The (01-15) surface of Mg2PtCu3 (R-3m) was studied in DFT (r2SCAN), where its E_surf equals 1.54 J m⁻².
Within DFT (r2SCAN), monoclinic La2AlCrO6 (P2_1/c) is found to have a magnetic moment of 0.00 μB per atom.
cubic NaCu3Ru4O12(100) surface (Im-3) was studied in DFT (r2SCAN), where its E_surf equals 1.40 J m⁻².
The neutral La vacancy (V_{La}) in orthorhombic La4Ag3Ga (Amm2) was studied in DFT (r2SCAN), where its vacancy-induced change in total magnetic moment equals 0.46 μB.
Within r2SCAN+rVV10, monoclinic FeIn31Sn16Se16 (P2) is found to have a volume of 32.2 Å³ per atom.
Within DFT (r2SCAN), trigonal Nb2B (P-3m1) is found to have a ρ of 7.40 g/cm³, a cohesive energy per atom of 6.70 eV per atom and a N(E_F) of 0.657 per eV per atom.
Within r2SCAN+rVV10, defect chalcopyrite cadmium indium telluride is found to have a volume of 35.4 Å³ per atom. As measured, it has a volume of 34.10 Å³/atom (diffraction).
Within DFT (r2SCAN), rhombohedral CaSb2Te4 (R-3m) is found to have a volume of 34.1 Å³ per atom.